According to RPBE, CsCl-type ScPd has a formation energy of -0.88 eV per atom. Measurements on it find a formation enthalpy of -179 kJ/mol.

At the HSE06+D3 level, 1T-ZrSe2 shows a theoretical least direct gap of 1.57 eV. As measured, it has a smallest direct gap of 1.61 eV.

According to LDA, rhombohedral Bi in R-3m, rhombohedral has a volume of 33.5 Å³ per atom. In the lab, it shows a volume of 35.07 Å³/atom (78 K, diffraction).

At the r²SCAN with independent particles and r²SCAN's gap, at long wavelengths level, KF in Fm-3m (on the r2SCAN structure) shows a refractive index of 1.42 and a birefringence of 0.000. Measurements on KF (Fm-3m) find a refractive index of 1.36 (rocksalt, single crystal).

At the OFR2 level, L21 Ni2ZrSn shows a formation energy of -0.51 eV per atom.

According to PET-OMat, Reuss's bound at 300 K, on a structure that the potential relaxed and DFT didn't, 3C-GaP has a bulk modulus of 73 GPa. Experiment gives it a bulk modulus of 89.3 GPa.

According to MS2, Fe3Al2Si4 (iron aluminum silicide) in Cmcm, orthorhombic has a lattice constant a of 3.620 Å, a lattice constant b of 12.160 Å and a lattice constant c of 9.981 Å. In the lab, it shows a = 3.669, b = 12.385, c = 10.147 Å (293 K, diffraction, on the paper's own axes).

According to r²SCAN+D3, ZrB12 (zirconium boride) in Fm-3m, cubic has a lattice constant a of 7.367 Å. In experiments on it, a = 7.423 Å (cubic).

According to optB86b-vdW, CsTa3O6(SeO3)2 in P-3m1, trigonal has a theoretical band gap of 2.62 eV.

At the MS2 level, AlB2-type UB2 shows a spin moment of U of 0.00 μB.

According to vdW-DF-cx, MnP-type PtGe in Pnma has a formation energy of -0.48 eV per atom. In the lab, it shows a formation enthalpy of -91 kJ/mol (by direct synthesis calorimetry).

According to HSE, AgAlTe2 in I-42d has a theoretical least direct gap of 2.09 eV. Experimentally, it has a band gap of 2.27 eV (chalcopyrite, 300 K).

According to rVV10, face-centered cubic Pt has a volume of 16.2 Å³ per atom. In experiments on it, the volume is 15.09 Å³/atom (diffraction).

According to TASK, Ba2YInSe5 in Cmc21 (on the r2SCAN+rVV10 structure) has a theoretical band gap of 2.23 eV. Experiment gives it a band gap of 2.31 eV (powder, diffuse reflectance).

According to OFR2, antiperovskite MgNi3C has a longitudinal speed of sound of 6.48 km/s, a transverse speed of sound of 2.93 km/s and a Debye temperature of 430 K. Measurements on it find a Debye temperature of 287 K (cubic anti-perovskite).

According to r²SCAN+rVV10, hcp Cd in P63/mmc has a longitudinal speed of sound of 3.21 km/s, a transverse speed of sound of 1.74 km/s and a Debye temperature of 200 K. As measured, Cd (P63/mmc) has a longitudinal speed of sound of 2780 m/s (293 K), a transverse speed of sound of 1.5 km/s (polycrystal, 293 K) and a Debye temperature of 168 K (from elastic constants).